formula; space group; method; remark; formation enthalpy [eV atom⁻¹]; expt.
HfZr2TiN4; P4/mmm; RPBE; -; -1.73; -
orthorhombic AgCuS; Cmcm; DFT (LDA); doubtful: it includes the strain energy of another functional's geometry; -0.12; -
tetragonal MgSnP; P4/nmm; r²SCAN+D3(BJ); doubtful: it includes the strain energy of another functional's geometry; -0.32; -
cubic BeZn₃S₄; P-43m; PET-OMAD-S (machine-learned potential); -; -0.88; -
full-Heusler HfNi₂Sn; -; DFT-PBEsol; -; -0.55; -
orthorhombic HfGeO₄; Cmmm; MS2; -; -2.68; -
cubic V₃Si; -; DFT-PBEsol; -; -0.52; formation enthalpy -150.62 kJ/mol (298 K)
cubic Ta₃Ni; Pm-3m; MACE-MPA-0 (machine-learned potential); -; 0.05; -
tetragonal TiSi₃C₄; P-4m2; DFT-PBEsol; -; -0.14; -
cubic Ta₃TiC₄; Pm-3m; DFT-PBEsol; -; -0.78; -
orthorhombic MoTiGe₂Si₂; F222; DFT-r2SCAN; -; -0.32; -
trigonal InAuPtSn; P3m1; DFT-r2SCAN; -; -0.42; -
Cs₂AgBiCl₆ double perovskite; Fm-3m; DFT-PBEsol; -; -1.39; -
hexagonal VNb₂CN₂; P-6m2; DFT-PBE; -; -0.80; -
TiZr2NbN4; P-6m2; DFT (LDA); -; -1.95; -
trigonal IrRhPt₂; P3m1; DFT-PBEsol; -; 0.03; -
cubic ScPt₂; Fd-3m; DFT-r2SCAN; doubtful: it includes the strain energy of another functional's geometry; -1.02; -
tetragonal Ge₃Sn; P-4m2; DFT-r2SCAN; -; 0.05; -
trigonal HgZnSe₂; P3m1; DFT-PBEsol; -; -0.40; -
B32 LiZn; -; PBE+D4; -; -0.19; -
V₂AlC MAX phase; P6₃/mmc; DFT-r2SCAN; -; -0.62; formation enthalpy -188.3 kJ/mol (298 K, from measured equilibrium temperature)
HfNb3C4; Pm-3m; DFT-PBE; -; -0.71; -
tetragonal LaLuV₂O₈; I-4m2; DFT-PBEsol; -; -3.07; -
tetragonal TaMoW₂; P4/mmm; DFT-PBE; -; -0.07; -